crystal; symmetry; system; method; theoretical direct gap Eg^dir [eV]; observed
Ta2NiS5; Cmcm; HSE06-optimized structure; G0W0@HSE06; 0.60; band gap = 0.3 eV (single crystal, 15 K, electronic Raman scattering)